Computed values

1. Nb2Mo3 (space group Fmmm): DFT (PBEsol) (remark: doubtful: it relaxed to a cell whose proportions differ from the given one's by over 8%) calculated band gap 0.00 eV
2. SnGe (space group No. 129): HSE12s calculated band gap 0.00 eV
3. Al2PAs (space group No. 26), +1.5% [100] uniaxial strain: r2SCAN meta-GGA calculated band gap 1.97 eV
4. MoZn2Al (space group P4/mmm), +4.5% shear strain between [100] and [001]: DFT-LDA calculated band gap 0.00 eV
5. SrRhP (space group P-6m2): HSE06 hybrid DFT calculated band gap 0.00 eV
6. BaScSe2F (space group No. 123): DFT-LDA calculated band gap 0.79 eV
7. AlIn5N6 (space group R3): HSE06 hybrid DFT calculated band gap 1.29 eV
8. MgIr2In (space group No. 225): r2SCAN meta-GGA calculated band gap 0.00 eV
9. Cd3Mg2S3Se2 (space group No. 160): HSE06 hybrid DFT calculated band gap 2.56 eV
10. Cs3RbPd2Te4 (space group No. 5): HSE06 hybrid DFT calculated band gap 1.27 eV
11. HfMoSi2C4 (space group P3m1): DFT (PBEsol) calculated band gap 0.00 eV
12. NaN3 (space group R-3m): DFT (PBEsol) calculated band gap 4.01 eV
13. Y3LuB4 (space group No. 8): DFT-LDA calculated band gap 0.00 eV
14. tetragonal strontium titanate: PBEsol0 calculated band gap 4.07 eV; vs observed: band gap = 3.26 eV (perovskite, single crystal, 3 K, optical absorption)
15. Sb2Se2Te (space group No. 160), uniaxial strain ∥ [1-100]: +2.4%, transverse dimensions constant: LC-ωPBE calculated band gap 4.47 eV
16. Ta2NbV2 (space group No. 38): HSE12 (remark: doubtful: it relaxed to a cell whose proportions differ from the given one's by over 8%) calculated band gap 0.00 eV